DFT results

Task: estimate the DFT-LDA result for the (11-20) surface plane of AgCuBr2 [No. 156] (8.3 Å slab) (remark: doubtful: it includes the strain energy of another functional's geometry).
Answer: E_surf 0.23 J/m2

Task: estimate the DFT (PBEsol) result for a Mn_{S}× center in Mn2FeSSe2 [No. 156] (24-site supercell, all Δμ = 0 relative to the elemental phases).
Answer: defect formation energy 1.71 eV

Task: estimate the RPBE result for the (010) surface plane of Pt2GeSi [No. 11] (5.5 Å slab) (remark: doubtful: it includes the strain energy of another functional's geometry).
Answer: E_surf 1.21 J/m2

Q: What does PBE+D3(BJ) give for a 2D slab of HfSSe [No. 156] (5L)?
A: The electron affinity (EA) is 5.13 eV.

Task: estimate the r2SCAN meta-GGA result for a Ti_{i}× center in pentatitanium trisilicide (Ti5Si3) [No. 193] (calculated in a cell of 32 atoms).
Answer: electronic DOS in a window of about ±0.4 eV centered on the Fermi energy 0.698 states/eV per atom

Q: What does MACE-MPA-0 (machine-learned potential) give for the (110) surface of NaLiSiH6 [F-43m] (7.5 Å film)?
A: The E_surf is 0.38 J/m2.

Task: estimate the EAM (force field) result for the (001) surface of NiAu [C2/m] (4.3 Å film).
Answer: E_surf 1.32 J/m2

Task: estimate the DFT (PBEsol) result for Sc2AlBP4 [No. 8].
Answer: density ρ 2.796 g/cc, mean nearest-neighbour distance 2.212 Å, a 13.05 Å, unit-cell parameter b 3.644 Å, cell parameter along the c axis 7.486 Å and conventional-cell β 122.9 deg

Task: estimate the rev-vdW-DF2 result for a V_{Re}× center in ReAg2Cl6 [No. 148] (calculated in a cell of 36 atoms).
Answer: total magnetization of the cell 5 μ_B and maximum spin magnetic moment on a single atom 1.417 μ_B

Q: What does HSE06 hybrid DFT give for the (110) surface plane of rock salt barium sulphide [No. 225] (13.7 Å slab)?
A: The calculated electronic band gap is 2.80 eV.
As measured, bulk BaS (Fm-3m) has a band gap of 4.0 eV.

Task: estimate the DFT (PBE) result for Cd5SeTe4 [No. 8].
Answer: directionally averaged hole effective mass (harmonic mean) 0.142 m₀

Task: estimate the rigid-ion Morse (force field) result for BaSrO2 [P4/mmm].
Answer: V/N 19.0 Å^3/atom

Task: estimate the SevenNet-0 (machine-learned potential) result for a V_{Mg}× center in MgZnHf2O6 [No. 146] (40-site supercell, all Δμ = 0 relative to the elemental phases).
Answer: defect formation energy 7.14 eV

Task: estimate the PBE0 result for cubic pyrochlore calcium pyrotantalate.
Answer: calculated electronic band gap 4.44 eV

Q: What does MACE-MPA-0+D3(BJ) (machine-learned potential) give for the (11-20) surface plane of InGaN2 [No. 160] (5.1 Å slab)?
A: The E_surf is 1.62 J/m2.

Q: What does PBE+rVV10L give for Zn substituting for Ga (site 2 of 2) in GaAlN2 [P3m1] (1 in 8)?
A: The calculated maximum gap around the Fermi energy is 2.551 eV and the calculated energy of the lowest unoccupied state relative to the highest occupied state is 0.000 eV.

Q: What does PBE+D3(BJ) give for a V_{Se}× center (site 2 of 2) in tungsten sulfoselenide (WSeS) [No. 164] (36-site supercell, all Δμ = 0 relative to the elemental phases)?
A: The defect formation energy is 2.80 eV.

Q: What does MACE-MPA-0 (machine-learned potential) give for a Se_{S}× center (site 4 of 4) in TiMoS2Se2 [No. 156] (36-site supercell, all Δμ = 0 relative to the elemental phases) (remark: doubtful: it includes the strain energy of another functional's geometry)?
A: The defect formation energy is 0.41 eV.

Q: What does DFT (PBE) give for the (100) surface of In2GaN3 [I-4m2] (5.2 Å film)?
A: The ionisation energy is 5.14 eV.

Task: estimate the DFT (PBE) result for a B_{i}× center in Ta2Nb3N5 [No. 187] (40-site supercell, all Δμ = 0 relative to the elemental phases) (remark: doubtful: it includes the strain energy of another functional's geometry).
Answer: defect formation energy 5.38 eV

Q: What does DFT (PBE) give for the (110) surface plane of ZrTi3VN5 [No. 107] (4.3 Å slab)?
A: The magnetization M is 0.06 μ_B/atom.

Q: What does r2SCAN meta-GGA give for a Zr_{Nb} center in HfNbCN [No. 160] (substituted fraction x = 1/7)?
A: The substitutional energy is -1.19 eV.

Task: estimate the DFT (PBE) result for the (100) surface plane of Li2Au5 [No. 12] (14.0 Å slab).
Answer: electronic DOS in a window of about ±0.2 eV centered on the Fermi energy 0.272 states/eV per atom

Task: estimate the DFT (PBEsol) result for the (0001) surface of SnGe [R-3m] (14.1 Å film, hydrogen-capped) (remark: doubtful).
Answer: electronic DOS in a window of about ±0.2 eV centered on the Fermi energy 0.023 states/eV per atom

Q: What does r2SCANh give for Ga substituting for Pb (site 3 of 5) in Pb5Zr3Ti2O15 [Cm] (1 in 5) (remark: doubtful)?
A: The calculated maximum gap around the Fermi energy is 1.666 eV.

Task: estimate the DFT-LDA result for the (11-20) surface plane of ilmenite magnesium metastannate (10.6 Å slab) (remark: doubtful: it includes the strain energy of another functional's geometry).
Answer: E_surf 1.86 J/m2

Q: What does DFT-LDA give for antimony(III) selenide (Sb2Se3) [No. 62]?
A: The V/N is 26.1 Å^3/atom.
Experimentally, it has a volume of 26.92 Å³/atom (diffraction).

Q: What does DFT (PBE) give for the (100) surface plane of SnSi2Ge3 [No. 119] (slab thickness 6.1 Å, H-passivated)?
A: The electron affinity (EA) is 3.44 eV.

Task: estimate the DFT (PBE) result for the (11-20) surface plane of TaWN2 [No. 187] (5.8 Å slab).
Answer: electron work function 4.46 eV

Task: estimate the PET-OMat-S (machine-learned potential) result for a Si_{i}× center in 6H-silicon carbide (48-atom cell, C-rich growth conditions).
Answer: defect formation energy 8.61 eV

Q: What does SevenNet-l3i5 (machine-learned potential) give for CoPdGe2 [No. 4]?
A: The lowest Γ-point phonon frequency excluding acoustic modes (imaginary reported as negative) is 76.75 cm^-1.

Task: estimate the DFT (PBEsol) result for a slab model of the (100) surface of zirconium oxide (ZrO2) (film thickness ~7 Å).
Answer: ionisation energy 7.45 eV